compound  symmetry  expt.  functional  remark  result
L12 scandium trialuminide  Pm-3m  linear thermal expansion coefficient 16 10⁻⁶/K (polycrystal, 298 to 1173 K, push-rod dilatometry)  PBEsol, quasi-harmonic to first order  -  average linear thermal expansion coefficient at 300 K (PBEsol) 13.0 ppm/K; PBEsol mean coefficient of linear thermal expansion (CLTE) between 300 and 1000 K 14.2 ppm/K; average Grüneisen parameter at 300 K (PBEsol) 1.58
TiNbGaC  P63mc  -  r²SCAN  -  volume 14.0 Å³/atom
tetragonal lead tin fluoride  P4/nmm  -  HSE  -  ε∞ 3.25; wavenumber of the lowest optical phonon at the Γ point -54 cm⁻¹; ω_max(Γ) with LO–TO splitting 448 cm⁻¹
Ca(OCN)2  C2/m  -  r2SCAN+rVV10  without LO-TO splitting  highest phonon wavenumber at q = 0 (without LO–TO splitting) 2285 cm⁻¹
Th-Pt-Cd compound Th₄Pt₂Cd₃  Cmmm  -  GGA-PBEsol  -  net spin moment 0.00 μB/atom
Bi6MoO12  R-3  -  r²SCAN  -  formation enthalpy -1.48 eV atom⁻¹
Li2BeF4  Pnma  -  r²SCAN  -  calculated band gap 8.03 eV
La-Y-Ga compound La₂YGa₂  P4/mbm  -  GGA-PBEsol  -  net spin moment 0.00 μB/atom